SrSb4O11 in P6322, temperature: 300; DFT-r2SCAN; c-axis lattice thermal conductivity at room temperature from the Boltzmann transport equation with r2SCAN: 11.04 W/mK
BaSiP2 in I-42d, temperature: 300; DFT-r2SCAN; c-axis lattice thermal conductivity at room temperature from the Boltzmann transport equation with r2SCAN: 2.01 W/mK
CuAg2AsS4 in #7, temperature: 300; r²SCAN+rVV10; c-axis lattice thermal conductivity at room temperature from the Boltzmann transport equation with r2SCAN: 0.44 W/mK
Mg2TeO5 in #15, temperature: 300; DFT-r2SCAN; c-axis lattice thermal conductivity at room temperature from the Boltzmann transport equation with r2SCAN: 13.46 W/mK
Ga3Sc2Y9S21 in #146, temperature: 300; DFT-r2SCAN; c-axis lattice thermal conductivity at room temperature from the Boltzmann transport equation with r2SCAN: 1.87 W/mK
VLaN3 in #12, temperature: 300, grain: 20; DFT-r2SCAN; c-axis lattice thermal conductivity at room temperature from the Boltzmann transport equation with r2SCAN: 1.78 W/mK
ZrOTe in #129; r²SCAN+rVV10; c-axis lattice thermal conductivity at room temperature from the Boltzmann transport equation with r2SCAN: 2.09 W/mK; Λ50 at room temperature (phonon BTE, r2SCAN): 56.8 nm; proportion of heat-carrying phonon scattering due to four-phonon interactions in an r2SCAN BTE calculation at room temperature: 4.0 %
SnHfO4 in #13, temperature: 300; DFT-r2SCAN; c-axis lattice thermal conductivity at room temperature from the Boltzmann transport equation with r2SCAN: 17.95 W/mK; lattice thermal conductivity enhancement on isotopic purification at room temperature (r2SCAN): 1.12 %
AlInZnTe4 in #82, temperature: 300; DFT-r2SCAN; c-axis lattice thermal conductivity at room temperature from the Boltzmann transport equation with r2SCAN: 4.05 W/mK
AlZnAsSe in #9, temperature: 300; r²SCAN+rVV10; c-axis lattice thermal conductivity at room temperature from the Boltzmann transport equation with r2SCAN: 12.51 W/mK; increase in lattice thermal conductivity on isotopic purification at room temperature (dispersion-corrected r2SCAN): 1.67 %
Bi4CaO9 in #36, temperature: 300; DFT-r2SCAN; c-axis lattice thermal conductivity at room temperature from the Boltzmann transport equation with r2SCAN: 2.59 W/mK
Cd5TeS4 in #82, temperature: 300; r²SCAN+rVV10; c-axis lattice thermal conductivity at room temperature from the Boltzmann transport equation with r2SCAN: 4.26 W/mK
Al2GaN3 in #8; DFT-r2SCAN; c-axis lattice thermal conductivity at room temperature from the Boltzmann transport equation with r2SCAN: 116.51 W/mK
Mg3Te2Se in #36, temperature: 300; r²SCAN+rVV10; c-axis lattice thermal conductivity at room temperature from the Boltzmann transport equation with r2SCAN: 8.78 W/mK
GaAgTeSe in #9, temperature: 300; DFT-r2SCAN; c-axis lattice thermal conductivity at room temperature from the Boltzmann transport equation with r2SCAN: 1.00 W/mK
Au3PbO6 in #148, temperature: 300; DFT-r2SCAN; c-axis lattice thermal conductivity at room temperature from the Boltzmann transport equation with r2SCAN: 3.07 W/mK
BeZnTe2 in #122, temperature: 300; DFT-r2SCAN; c-axis lattice thermal conductivity at room temperature from the Boltzmann transport equation with r2SCAN: 15.11 W/mK
TaCu2RbS4 in #40; DFT-r2SCAN; c-axis lattice thermal conductivity at room temperature from the Boltzmann transport equation with r2SCAN: 1.30 W/mK
PbY2Te4 in Pnma, temperature: 300; DFT-r2SCAN; c-axis lattice thermal conductivity at room temperature from the Boltzmann transport equation with r2SCAN: 0.58 W/mK; lattice thermal conductivity enhancement on isotopic purification at room temperature (r2SCAN): 0.32 %
TbSCl in #14, temperature: 300; r²SCAN+rVV10; c-axis lattice thermal conductivity at room temperature from the Boltzmann transport equation with r2SCAN: 3.09 W/mK
InGeTe3 in #148, temperature: 300; r²SCAN+rVV10; c-axis lattice thermal conductivity at room temperature from the Boltzmann transport equation with r2SCAN: 0.70 W/mK; vs expt.: thermal conductivity = 1.083 W/(m K) (polycrystal, 300 K, less the electrons' part, total conductivity less the Wiedemann-Franz electronic part)
Ge2S3 in #12, temperature: 300; r²SCAN+rVV10; c-axis lattice thermal conductivity at room temperature from the Boltzmann transport equation with r2SCAN: 0.75 W/mK
CaGa2Te4 in I422, temperature: 300; DFT-r2SCAN; c-axis lattice thermal conductivity at room temperature from the Boltzmann transport equation with r2SCAN: 1.94 W/mK
SnZrSe4 in #164, temperature: 300; r²SCAN+rVV10; c-axis lattice thermal conductivity at room temperature from the Boltzmann transport equation with r2SCAN: 1.32 W/mK
GaZn2O2N in #36, temperature: 300; DFT-r2SCAN; c-axis lattice thermal conductivity at room temperature from the Boltzmann transport equation with r2SCAN: 40.47 W/mK
HgP in #205, temperature: 300; DFT-r2SCAN; c-axis lattice thermal conductivity at room temperature from the Boltzmann transport equation with r2SCAN: 1.48 W/mK
AlCdAgTe3 in #122, temperature: 300; r²SCAN+rVV10; c-axis lattice thermal conductivity at room temperature from the Boltzmann transport equation with r2SCAN: 1.40 W/mK; increase in lattice thermal conductivity on isotopic purification at room temperature (dispersion-corrected r2SCAN): 0.35 %
Mg3TeSe2 in #36, temperature: 300; DFT-r2SCAN; c-axis lattice thermal conductivity at room temperature from the Boltzmann transport equation with r2SCAN: 11.02 W/mK
Ga2SiTe in P-4m2, temperature: 300; DFT-r2SCAN; c-axis lattice thermal conductivity at room temperature from the Boltzmann transport equation with r2SCAN: 12.34 W/mK
GaMg2AgTe4 in #31, temperature: 300; r²SCAN+rVV10; c-axis lattice thermal conductivity at room temperature from the Boltzmann transport equation with r2SCAN: 2.17 W/mK
Be5Te3Se2 in #5, temperature: 300; r²SCAN+rVV10; c-axis lattice thermal conductivity at room temperature from the Boltzmann transport equation with r2SCAN: 37.29 W/mK
ZnBeO2 in Pna21, temperature: 300; DFT-r2SCAN; c-axis lattice thermal conductivity at room temperature from the Boltzmann transport equation with r2SCAN: 23.97 W/mK